First-principles data

r²SCAN run on Zn2Hf3Y2 in R3m, point defect In(Zn) (next to 4 Hf, 4 Y and 3 Zn), sublattice concentration 1/8 finished: ΔE_sub = -0.06 eV
DFT-LDA run on Sn2AlNaO6 in R3 finished: electron band mass = 0.29 m₀
r²SCAN run on BiPt2Te3 in P-3m1, point defect V(Te) (q = 0), 36 atoms per supercell finished: DOS within ~0.4 eV of E_F = 0.404 states/eV per atom
GGA-PBEsol run on Pd3Sn4 in R-3m, (10-11) surface, 11.0 Å film finished: work function Φ = 4.40 eV
EV93 run on V2Mo7 in P-3m1 finished: DOS within ~0.4 eV of E_F = 0.577 states/eV per atom
r²SCAN run on dinickel silicide in P-62m finished: atomic volume = 10.7 Å³/atom [lab value: Ni2Si (P63/mmc): volume 10.51 Å³/atom (diffraction)]
HSE run on Zn6S5Se in C222, neutral S vacancy (site 1 of 3), 24-atom cell finished: computed width of the largest electronic gap close to E_F = 2.349 eV, computed energy gap between occupied and unoccupied states = 2.349 eV
GGA-PBEsol run on Ti3WNi2 in P4/mmm, (101) surface, 11.7 Å film finished: work function Φ = 4.19 eV
HSE run on In4GaP4Sb in Cm, Se substituting for P (site 2 of 4), 1 in 12 finished: computed energy gap between occupied and unoccupied states = 0.000 eV
PBEsol+DMFT run on MnCo2Al3 in P4/mmm finished: maximum long-time d-shell magnetic moment in the paramagnetic phase = 1.976 μB, largest instantaneous d-shell magnetic moment = 2.578 μB
GGA-PBEsol run on Ta3WN4 in C2 finished: atomic volume = 10.5 Å³/atom
r²SCAN run on cadmium diarsenate in P-1 finished: atomic volume = 13.9 Å³/atom [lab value: Cd2As2O7 (C2/m): volume 13.55 Å³/atom (293 K, diffraction)]
SCAN run on SnSc3 in Pm-3m finished: atomic volume = 22.8 Å³/atom
MACE-MPA-0 (machine-learned potential) run on NiPdCaP2 in I-4m2 finished: bulk elastic modulus = 115 GPa
HSEsol run on CoZr5Sb3 in P63/mcm, point defect Cu(Co), sublattice concentration 1/4 finished: DOS within ~0.4 eV of E_F = 0.483 states/eV per atom
PET-OMat-S (machine-learned potential) run on GaRh2YSi in P4/nmm finished: atomic volume = 17.2 Å³/atom